Simulation summary

Compound & Symmetry & System & Method & Remark & Ionisation energy [eV] & lab value \\
\hline
α-germanium selenide & - & 2D form, 2 monolayers & rev-vdW-DF2 & - & 4.72 & GeSe (orthorhombic (GeS-type, Pnma)): ionisation energy 5.47 eV (photoemission) \\
SeTeW & P$\bar{3}$m1 & 2D form, thickness 1 layer & LDA & doubtful & 5.57 & - \\
ferroelectric lithium niobate & - & (11$\bar{2}$0) slab, 7.8 Å thin film & PBE & - & 7.19 & - \\
tetragonal tin monoxide & - & 2D form, 3 monolayers & optB88-vdW & - & 4.36 & SnO (P4/nmm): ionisation energy 4.65 eV (film, p-type, measured in air, photoelectron spectroscopy in air) \\
TiSn3S7Se & - & sheet & r2SCAN & - & 6.81 & - \\
AlIn$_2$Sb$_3$ & P3m1 & (11$\bar{2}$0) slab, 6.8 Å thin film & HSE06@PBE & - & 4.98 & - \\
YScInN3 & Imm2 & (010) surface, 7.1 Å film & PBE & - & 3.89 & - \\
BiSbSeTe2 & R3m & sheet, 2 layers & RPBE+D3 & doubtful & 5.56 & - \\
wolframite-type zinc tungstate & - & (001) slab, 10.0 Å thin film & PW91 & - & 7.56 & - \\
AsHg$_2$I & R3m & 2D form, 3 monolayers & PBE+D3(BJ) & doubtful & 3.72 & - \\
S$_6$Sn$_2$Zr & C2/m & 2D form, thickness 1 layer & rev-vdW-DF2 & - & 6.77 & - \\
BiSb$_3$Se$_4$Te$_2$ & - & 2D form & PBE & doubtful & 5.38 & - \\
O3-type sodium chromium disulfide & R$\bar{3}$m & (11$\bar{2}$0) slab, 7.1 Å thin film & r²SCAN+rVV10 & - & 4.60 & - \\
AlAsBSb & R3m & (11$\bar{2}$0) slab, 7.8 Å thin film & WC & - & 4.63 & - \\
rhombohedral BiI3 & R-3 & sheet, 3 layers & PBE+D3(BJ) & - & 6.36 & BiI3 (R-3): ionisation energy 6.3 eV (film, ultraviolet photoelectron spectroscopy) \\
ordered Cd$_{0.5}$Zn$_{0.5}$Te & P3m1 & (11$\bar{2}$0) slab, 6.8 Å thin film & HSE06@PBE & - & 5.95 & - \\
ordered Mg$_{0.5}$Zn$_{0.5}$O & Pmn2$_1$ & (100) slab, 9.9 Å thin film & revPBE & - & 5.57 & - \\
yttrium platinum bismuthide & F$\bar{4}$3m & (110) slab, 11.9 Å thin film & PBE & - & 3.62 & - \\
1T-SnSe2 & P-3m1 & sheet, 2 layers & r²SCAN+rVV10 & - & 6.27 & - \\
Li3N & P6/mmm & (10-10) surface, 12.5 Å film & HSE06@PBE & - & 3.62 & - \\
ordered Ga$_{0.5}$Al$_{0.5}$N & P3m1 & (11$\bar{2}$0) slab, 6.3 Å thin film & r²SCAN+D3(BJ) & - & 6.08 & - \\
PtS & P42/mmc & (101) surface, 18.3 Å film & r2SCAN & - & 5.66 & - \\
GaInTe$_5$ & I$\bar{4}$ & (100) slab, 15.9 Å thin film & r2SCAN & - & 5.68 & - \\
Bi$_2$GeTe$_4$ & R$\bar{3}$m & 2D form, 2 monolayers & PBE+rVV10L & - & 4.88 & - \\
Se$_4$SnZr & Imma & (110) slab, 5.4 Å thin film & RPBE & - & 5.37 & - \\
CuPt-ordered In$_{0.5}$Ga$_{0.5}$P & R3m & (11$\bar{2}$0) slab, 7.9 Å thin film & HSE06@PBE & - & 5.36 & - \\
Pb4SSe3 & P4/mmm & (110) surface, 15.1 Å film & HSE06 & - & 4.65 & - \\
gallium nitride & - & (110)-oriented film, ~10 Å thick & PBE & - & 5.65 & - \\
AlIn$_2$P$_3$ & P3m1 & (11$\bar{2}$0) slab, 8.1 Å thin film & PBEsol & - & 5.45 & - \\
mercury telluride & F$\bar{4}$3m & (110) slab, 14.1 Å thin film & PBE & - & 4.92 & HgTe (F-43m): ionisation energy 5.5 eV (photoelectric threshold) \\
CaCuP & P6$_3$/mmc & (11$\bar{2}$0) slab, 6.1 Å thin film & SCAN & - & 4.27 & - \\
Ga2AlAs3 & Imm2 & (010) surface, 18.1 Å film & PBE & - & 5.06 & - \\